{"formula": "SmBiPo", "sg": "P4/nmm", "xc": "the Hubbard-I limit (on PBEsol, with multiplets scaled to measurement)", "unoccupied 4f state energy measured from the Fermi energy [eV]": 1.00, "rare-earth valence (Hubbard-I)": 3}
{"formula": "mcconnellite (CuCrO2)", "xc": "a test of r²SCAN+U's magnetic order (no splitting calculated)", "average altermagnetic spin splitting (HSE06) [eV]": 0.000}
{"formula": "tetragonal O5 V2", "sg": "I41", "xc": "DFT-r2SCAN", "cell volume per atom [Å³/atom]": 23.3, "measured": "O5 V2 (Pmmn): volume = 12.80 Å³/atom (292 K, diffraction)"}
{"formula": "CaMnFeGe2", "sg": "I-4m2", "xc": "DFT-r2SCAN", "cell volume per atom [Å³/atom]": 18.0}
{"formula": "tetragonal Fe2 Ge1 S4", "sg": "I-42m", "xc": "DFT-r2SCAN", "magnetic moment per atom [μB/atom]": 0.00}
{"formula": "monoclinic Br1 Se2", "sg": "Cm", "xc": "r²SCAN+D4", "formation energy from the elements [eV/atom]": 0.01}
{"formula": "tetragonal Mg2 Se4 Si1", "sg": "I-42m", "xc": "HSEsol", "formation energy from the elements [eV/atom]": -1.01}
{"formula": "cubic Ac1 Fe1 O3", "sg": "Pm-3m", "xc": "r²SCAN+U", "cell volume per atom [Å³/atom]": 12.6}